First-principles data

* zircon-type LuVO4 (space group I41/amd): r2SCAN theoretical bandgap energy 3.32 eV [lab value: band gap 3.79 eV (normal-incidence reflectance maximum)]
* Sn₃PbSi (tin lead silicide) (space group #160), on the lattice of Sn3GeSi: PBEsol DOS within ~0.2 eV of EF 0.125 states/eV per atom